Formula; Space group; System; Functional; Remark; Cell volume per atom [Å3/atom]; measured
bismuthinite (Bi2S3); Pnma; -; PET-OMat-S+D3(BJ) (machine-learned potential); -; 24; volume = 25.11 Å³/atom (diffraction)
PbZrO3; Amm2; -0.8% biaxial strain in the (010) plane; LDA; -; 14; unstrained PbZrO3 (Amm2): volume = 14.36 Å³/atom (diffraction)
As4 In5 P1; #82; -; PBEsol; -; 28; -
Cs1 Fe1 S2; #71; -3% biaxial strain in the (001) plane; PBE; -; 29; unstrained Cs1 Fe1 S2 (Immm): volume = 28.79 Å³/atom (diffraction)
Ga1 O6 Pb2 V1; #123; -; PET-MAD-S 1.6 (machine-learned potential); -; 12; -
Ca2 La1 P1 Si1; #99; -; PBEsol; -; 31; -
Sr2HfZrO6; P4/mmm; -; r2SCAN; -; 14; -
Nb1 Se5 Ta1; #10; -; MACE-MPA-0 (machine-learned potential); -; 30; -
Al4 As2 P1 Sb1; #111; -; PBEsol; -; 24; -
Co8 Ge1 Si3; #6; -3% uniaxial strain along [010]; PBEsol; -; 10; -
Mn1 O4 W1; #13; -; PBEsol; -; 11; volume = 11.58 Å³/atom (diffraction)
C1 O6 Ti2; #21; -; PBE; -; 15; -
Ba1 P1 Pt1; #198; -3% uniaxial strain along [111]; PET-OMAD-S (machine-learned potential); -; 23; -
Ni1 Si1; #59; -; PBEsol; -; 11; Ni1 Si1 (Pnma): volume = 12.10 Å³/atom (diffraction)
Mo1 W1; #40; -; PBEsol; -; 16; -
Cd6 S1 Se3 Te2; #12; -; r2SCAN; -; 25; -
Be2Ta; Fd-3m; at 12 GPa; PET-OMAD-S (machine-learned potential); -; 11; -
SnCdSSe; Pmm2; -; PBE; -; 32; -
PdNiGeSi; Pmm2; -; SevenNet-l3i5 (machine-learned potential); doubtful: it relaxed to a cell whose proportions differ from the given one's by over 8%; 14; -
Hf1 Mo1 N4 W2; #187; +1.5% uniaxial strain along [0001]; SevenNet-l3i5 (machine-learned potential); -; 11; -
Al2 C2 Mo3 Ti1; #156; -; PBEsol; -; 13; -
AgMnO2; Cmcm; +1% biaxial strain in the (001) plane; PBEsol; -; 12; -
Y3GaO6; Cmc21; +1% uniaxial strain along [001]; PBEsol; -; 13; -
Ag1 As1 Ba1; #194; -; r2SCAN; -; 28; volume = 27.32 Å³/atom (diffraction)
Cu1 Pt1; #156; +0.75% biaxial strain in the (0001) plane; MEAM (force field); -; 14; -
ZnTe; F-43m; +0.8% biaxial strain in the (001) plane; PBEsol; -; 28; unstrained ZnTe (F-43m): volume = 28.22 Å³/atom (diffraction)
La1 Ni1 O4 Sr1; #63; -; PW91; -; 13; -
zinc-blende CuCl; F-43m; -; PBE+U; -; 22; volume = 19.90 Å³/atom (diffraction)
fcc Au; -; -; MACE-MPA-0 (machine-learned potential); -; 18; volume = 16.88 Å³/atom (293 K, diffraction)
Ru1 Si2 Zr1; #31; -; PBEsol; -; 15; -
O2 P2 S1; #139; -; PBEsol; -; 11; -
C5 Mo1 Si4; #156; -; MACE-MPA-0 (machine-learned potential); -; 11; -